compound, symmetry, case, method, result, expt.
δ-Ni2Al3, -, face: (0 0 1), "a learned potential, on slabs that it relaxed and DFT didn't", "mean surface energy of the equilibrium shape, from slabs that a learned potential relaxed and DFT didn't 2.05 J/m²; share of the equilibrium shape on its main form of face, from slabs that a learned potential relaxed and DFT didn't 31 %; flatness of the equilibrium shape, from slabs that a learned potential relaxed and DFT didn't 1; elongation of the equilibrium shape, from slabs that a learned potential relaxed and DFT didn't 1.04; sphericity of the equilibrium shape, from slabs that a learned potential relaxed and DFT didn't 0.95; share of the equilibrium shape on {001}, from slabs that a learned potential relaxed and DFT didn't 12 %", -
Ca2Pt, "Pnnm, #58", -, PBE, density 4.79 g/cm³; energy above competing phases 77 meV/atom; cohesive energy 3.81 eV/atom; states at Fermi level 0.26 per eV per atom, -
antifluorite Li2O, -, -, "HSE06, on the structure from r2SCAN", electronic permittivity in HSE06 2.69, electronic permittivity 2.68 (infrared reflectivity)
KBr, "P63/mmc, #194", -, r²SCAN, volume 36.2 Å³/atom, KBr (Fm-3m): volume 35.69 Å³/atom (diffraction)
GdPd2Cu3, "Imm2, #44", -, r²SCAN, formation energy -0.40 eV/atom, -
BaIrBe2(0001) slab, "R-3m, #166", -, r²SCAN, surface energy 0.60 J/m2, -
H–Si(O)(O)–S–Si–OH dimers at +2% strain, -, -, PBE, strain and crowding energy 0.58 eV per dimer; ionisation energy 4.67 eV, -
KMgVO4, "Pnma, #62", -, r²SCAN, density 3.20 g/cm³; cohesive energy 5.28 eV/atom, -